compound	space group	case	measured	method	calculated band gap [eV]
triclinic GeC$_{2}$N$_{2}$S$_{2}$	P-1, triclinic	-	-	DFT-LDA	1.9
Al2AsSb	P3m1	at 0.5 GPa	-	DFT (PBEsol)	0.3
2H beta-gallium selenide	-	-	band gap 2.0 eV	evGW@r2SCAN	2.3
tetragonal Sr$_{2}$BaAl intermetallic	P4mm, tetragonal	fixed Sr$_{2}$CaAl cell	-	r2SCAN meta-GGA	0.0
BiSb3S4Te2	Cm	+1% uniaxial strain along [010]	-	HISS	1.1
triclinic Sn$_{3}$Pb$_{5}$O$_{12}$ (tin lead oxide)	P1, triclinic	biaxially strained by +0.5% in the (001) plane	-	r2SCAN meta-GGA	1.1
hexagonal Mo$_{2}$Si$_{2}$C	P6$_{3}$/mmc, hexagonal	fixed Mo$_{2}$Ga$_{2}$C cell	-	rev-vdW-DF2	0.0
rhombohedral Al$_{3}$B$_{2}$P$_{3}$N$_{2}$	R3m, rhombohedral	-	-	DFT (PBEsol)	0.0
rhombohedral ordered CdS$_{0.2}$Se$_{0.4}$Te$_{0.4}$	R3m, rhombohedral	fixed Hg$_{5}$SSe$_{2}$Te$_{2}$ cell	-	M05	2.0
trigonal Pt$_{3}$Ag$_{2}$Cu intermetallic	P-3m1, trigonal	+2% [11-20] uniaxial strain, lateral dimensions fixed	-	HSE06 hybrid DFT	0.0
Cd2HgMgSSe3	Pm	-	-	TASK	1.9
orthorhombic NbW intermetallic	Imma, orthorhombic	-	-	HSE06 hybrid DFT	0.0
Ag2GaAlO4	Pnnm	-	-	optB88-vdW	1.2
rhombohedral CaNbO$_{3}$ (calcium niobium oxide)	R-3c, rhombohedral	-	-	AM05	0.0
orthorhombic ordered Rb$_{0.6}$Na$_{0.4}$I	Immm, orthorhombic	-	-	r2SCAN+D3(BJ)-ATM	4.1
trigonal ordered In$_{0.5}$Ga$_{0.5}$Se	P3m1, trigonal	-	-	r2SCAN+D3(BJ)	0.9